Computed values

r²SCAN predicts that rhombohedral Bi₂MnTe₄ (R-3m, #166) has a largest spin moment on one atom of 4.343 μB. Experiment gives Bi2MnTe4 (R-3m) an ordered moment of 4.04 μB (for Mn, 10 K, neutron powder diffraction).

GGA-PBEsol predicts that a neutral H interstitial in Mg2ZnO3 (P-3m1) (under +3% of biaxial strain in the (0001) plane ({111} on the underlying cubic axes), 24-atom cell, from the pure elements) has a defect formation energy of 2.5 eV.

PBE0@PBE gives trigonal ordered Mg₀.₅Zn₀.₅Se (P3m1, #156) a computed smallest direct gap of 3.200 eV.

GGA-PBEsol gives GaP (gallium monophosphide) a computed band gap of 1.5 eV. Measurements on it find a band gap of 2.24 eV (300 K).

PBE+D3(BJ) predicts that zinc-blende gallium bismide(110) surface (slab thickness = 6.8 Å) (remark: doubtful: it includes the strain energy of another functional's geometry) has a surface energy of 0.5 J/m2.

r²SCAN+D3(BJ)-ATM predicts that a neutral Cuᵢ center in hexagonal MoTaS₂Se₂ (P-6m2, #187) (calculated in a cell of 24 atoms) has a density of states within about 0.4 eV of the Fermi level of 0.223 states/eV per atom.

HSE06@PBE predicts that a sheet of WMo3S8 (Pm) (2 layers) (remark: doubtful) has an electron affinity of 3.7 eV.

r²SCAN predicts that trigonal ordered Si₀.₅Ge₀.₂₅Sn₀.₂₅(11-20) surface (P3m1, #156) (d_slab = 8.2 Å, hydrogen termination) has a surface energy relative to the bulk and H2 molecules of 0.191 J/m².

GGA-PBEsol gives trigonal GeSi₅ (P3m1, #156) a lattice constant a of 3.868 Å and a lattice constant c of 9.468 Å.

GGA-PBE predicts that a Sb(Sn) center in cubic SnZrBa₂O₆ (Fm-3m, #225) (substituted fraction x = 1/4) (remark: doubtful) has a substitution energy of 1.7 eV.

LDA predicts that a neutral Vac(V) center in monoclinic MgV₂O₆ (magnesium metavanadate) (C2/m, #12) (calculated in a cell of 27 atoms) has a computed widest gap near the Fermi level of 1.476 eV and a computed gap between filled and empty levels of 0.000 eV.

GGA-PBEsol gives an ultrathin sheet of ordered AsSbSe₀.₅S₂.₅ an energy of formation of -0.2 eV/atom.

revPBE gives InGaAl2O6 (Cm) a volume of 11 Å³/atom.

LDA gives a Cl(Se) center (site 2 of 4) in trigonal WSSe (P3m1, #156) (substituted fraction x = 1/12) a computed widest gap near the Fermi level of 0.486 eV and a computed gap between filled and empty levels of 0.000 eV. Measurements on WSSe (P3m1) find an optical gap of 1.84 eV (film, 1 layer, photoluminescence band centre).

GGA-PBE predicts that the (110) surface of In2TeSe (P4/mmm) (15.3 Å film) has a surface energy of 0.2 J/m2.

GGA-PBEsol gives tetragonal Sn₂Ag(110) surface (I4/mmm, #139) (slab thickness = 9.1 Å) a computed band gap of 0.0 eV.

SCAN gives the (110) surface of KAg3Se2 (C2/m) (12.7 Å film) an electron affinity of 3.2 eV.

r²SCAN predicts that a neutral V(Ti) center in rock-salt titanium(IV) carbide (Fm-3m, #225) (calculated in a cell of 32 atoms) has a density of states within about 0.4 eV of the Fermi level of 0.226 states/eV per atom.

PBE+D3(BJ) predicts that an ultrathin sheet of monoclinic ordered Hf₀.₅Ti₀.₅NCl (P2₁/m, #11) (number of layers: 1) has a cleavage energy of 0.2 J/m2.

GGA-PBEsol gives a neutral Ga vacancy in zinc-blende GaAs (F-43m) (32-atom cell) (remark: doubtful: the moment doesn't fit the electron count, so bands are partly filled on this k-mesh) a net spin moment of the cell of 1.648 μB and a largest spin moment on one atom of 0.085 μB.

PBE+D3(BJ) gives a Ge(Ga) center (site 4 of 4) in trigonal ordered In₀.₅Ga₀.₅Se (P3m1, #156) (25% Ge-doped) (remark: doubtful) a net spin moment of the cell of 0.083 μB and a largest spin moment on one atom of 0.018 μB.

GGA-PBEsol predicts that monoclinic ZnCd₂S₃(100) surface (C2, #5) (slab thickness = 12.0 Å) has a surface energy of 0.5 J/m2.

LDA predicts that trigonal MoTaN₂ (P-3m1, #164) (remark: without LO-TO splitting) has a top optical phonon of 622 cm-1.

GGA-PBEsol gives trigonal ordered In₀.₅Ga₀.₅P (P3m1, #156) an energy of formation of -0.3 eV/atom.

PBE+D3(BJ) gives Hf3ZrN4Cl4 (Cm) a mean spacing of the layers of 9.184 Å.

GGA-PBE gives a neutral Cuᵢ center in monoclinic ordered Ga₀.₅Al₀.₅N (Cm, #8) (calculated in a cell of 36 atoms) a largest shift of a host atom of 0.170 Å.

SevenNet-l3i5 (machine-learned potential) gives tetragonal Al₄Ni₃Pt (P4/mmm, #123) a volume of 13 Å³/atom.

PBE+D3(BJ) gives the (110) surface of InP (indium monophosphide) (slab thickness = 12.6 Å) an electron affinity of 4.2 eV. Measurements on it find an electron affinity of 4.4 eV ((110) face, derived from the photoelectric threshold).

GGA-PBE gives a neutral O vacancy in cristobalite-type BAsO4 (I-4) (30-atom cell, from the pure elements) (remark: doubtful: it includes the strain energy of another functional's geometry) a defect formation energy of 2.0 eV.

GGA-PBEsol predicts that the (0001) surface of hcp Ru (P63/mmc) (6.4 Å film) has a density of states within about 0.2 eV of the Fermi level of 0.932 states/eV per atom.

SevenNet-0 (machine-learned potential) predicts that orthorhombic ordered W₀.₅Mo₀.₅(100) surface (Cmmm, #65) (slab thickness = 11.0 Å) has a surface energy of 4.2 J/m2.

LDA predicts that rutile-type silicon(IV) oxide(001) surface (slab thickness = 12.1 Å) has a computed band gap of 2.6 eV. Measurements on bulk SiO2 (P42/mnm) find an optical gap of 8.75 eV (single crystal, 290 K, optical absorption threshold).